Calculated properties

S [P3221] was studied in GW (G₀W₀@PBE), where its calculated direct band gap equals 3.625 eV.

Hf2ZrBa3O9 [P4/mmm] was studied in LAK, where its calculated direct band gap equals 4.263 eV.

Within DFT-PBE, HfGeSi2O8 [I-4m2] (-0.8% equibiaxial strain in (001)) is found to have a calculated direct band gap of 1.371 eV.

LiCr2InF8 [I422] (no spin) was studied in PBE0, where its calculated direct band gap equals 2.215 eV.

Within revPBE+D3(BJ), MgNaKF4 [I4mm] (-1.2% equibiaxial strain in (001)) is found to have a calculated direct band gap of 6.780 eV.

Within HSE06@PBE, Ta2O5 [C2/m] is found to have a calculated direct band gap of 4.568 eV. As measured, Ta2O5 (Amm2) has a band gap of 4.0 eV (powder, diffuse reflectance).

A freestanding sheet of SbInSe2Te (ε_biax = +2% in plane) was studied in revPBE+D3(BJ), where its calculated direct band gap equals 0.201 eV.

MoSe2 [R3m] (keeping the MoS2 lattice) was studied in GW (G₀W₀@PBE), where its calculated direct band gap equals 1.753 eV. In experiments on unstrained MoSe2 (P63/mmc), the smallest direct gap is 1.55 eV (single crystal, 300 K, A exciton transition energy, exciton binding not added, piezoreflectance).

La2O3 [P6/mmm] (-1% biaxial strain in the (0001) plane) was studied in DFT-PBEsol, where its calculated direct band gap equals 1.918 eV. As measured, La2O3 (C-form, Ia-3) has an optical gap of 5.6 eV (film, onset of strong absorption, UV absorption edge).

Within GW (G₀W₀@PBE), HfO2 [P4_2/nmc] (ε_[001] = -1%, uniaxial) is found to have a calculated direct band gap of 6.106 eV. In experiments on unstrained HfO2 (phase not stated), the smallest direct gap is 5.9 eV.

Within DFT-PBEsol, ZrSiO4 [F-43m] is found to have a calculated direct band gap of 5.023 eV.

AlGaInSb3 [P3m1] was studied in HSEsol, where its calculated direct band gap equals 0.513 eV.

GaInN2 [R-3m] (keeping the InAlN2 lattice) was studied in DFT-PBE, where its calculated direct band gap equals 0.807 eV. Measurements on In0.5Ga0.5N (alloy, wurtzite, P63mc) find a band gap of 1.75 eV (film, 295 K, optical absorption).

Within DFT-HSE06, Ge9Si [I-4m2] (remark: doubtful: the step to a band edge, which was taken from another method's bands, may not hold here) is found to have a calculated direct band gap of 0.922 eV.

ZrHf2SiO8 [Cmmm] (keeping the Hf2ZrTiO8 lattice) was studied in DFT-r2SCAN, where its calculated direct band gap equals 3.012 eV.

Mo2S2SeTe [P3m1] (+1% uniaxial strain along [11-20]) was studied in DFT (LDA), where its calculated direct band gap equals 0.529 eV.

Within HSE06@PBE, Cs2BaSnBr2Cl4 [I4/mmm] (on the lattice of Cs2PbSnBr2Cl4) is found to have a calculated direct band gap of 3.849 eV.

Within HSE06@PBE, ferroelectric TaLiO3 [R3c] (-2.4% equibiaxial strain in (11-20)) is found to have a calculated direct band gap of 5.898 eV. When unstrained TaLiO3 (R3c) is measured, the smallest direct gap is 4.9 eV (298 K).

MoWS3Se [P3m1] (-2.25% equibiaxial strain in (0001)) was studied in HSE06@PBE, where its calculated direct band gap equals 2.176 eV.

CuAu-ordered InGaP2 was studied in HSE06@PBE, where its calculated direct band gap equals 1.752 eV. Experimentally, Ga0.5In0.5P (alloy, F-43m) has a band gap of 1.9 eV (298 K, direct, random alloy (disordered Ga/In)).

TlAgI2 [I4/mcm] (-0.5% equibiaxial strain in (001)) was studied in HSE06@PBE, where its calculated direct band gap equals 1.847 eV.

TiRb3F7 [P4/mbm] (keeping the Cs3TiF7 lattice) was studied in DFT-PBEsol, where its calculated direct band gap equals 3.256 eV.

Within DFT-PBEsol, Sn2InCuP4 [I-4] (strained +2.4% in shear between [100] and [001]) (remark: doubtful: the gap is so narrow that the bands may be crossed or inverted) is found to have a calculated direct band gap of 0.095 eV.

Ga2TeSe [P-3m1] (+1.2% equibiaxial strain in (0001)) was studied in PBEsol+D3(BJ) (remark: doubtful: the gap is so narrow that the bands may be crossed or inverted), where its calculated direct band gap equals 0.043 eV. In experiments on GaTe0.5Se0.5 (alloy, monoclinic, C2/m), the band gap is 1.8 eV (nanostructure, photoluminescence).

Within DFT-PBE, WMoO6 [Imma] (remark: doubtful: the gap is so narrow that the bands may be crossed or inverted) is found to have a calculated direct band gap of 0.147 eV.

AgO4I [I-42m] (ε_biax = +2.4% in the (001) plane, all other strains zero) was studied in HSE06@PBE, where its calculated direct band gap equals 2.598 eV.

Within PW91, wurtzite AlSb [P63mc] is found to have a calculated direct band gap of 0.944 eV. Experimentally, AlSb (phase not stated) has a smallest direct gap of 2.3 eV (0 K, at zone centre).

Within HSE06@PBE, Zn5Mg3S7Se [P3m1] is found to have a calculated direct band gap of 2.834 eV.

Ge4SSeTe2 [Pm] (ε_biax = -1.5% in the (010) plane, all other strains zero) was studied in DFT-HSE06, where its calculated direct band gap equals 0.461 eV.

γ-Zn3P2O8 [P2_1/c] (ε_[010] = +2%, uniaxial) was studied in GLLB-SC, where its calculated direct band gap equals 6.585 eV.

TiO2 [P3_121] (ε_[0001] = +1.5%, uniaxial) was studied in GFN1-xTB (tight binding), where its calculated direct band gap equals 3.176 eV. When unstrained TiO2 (anatase, I41/amd) is measured, the smallest direct gap is 3.5 eV.

Within DFT-r2SCAN, MgSnSi2O7 [C2] (on the lattice of CdSnSi2O7) is found to have a calculated direct band gap of 3.952 eV.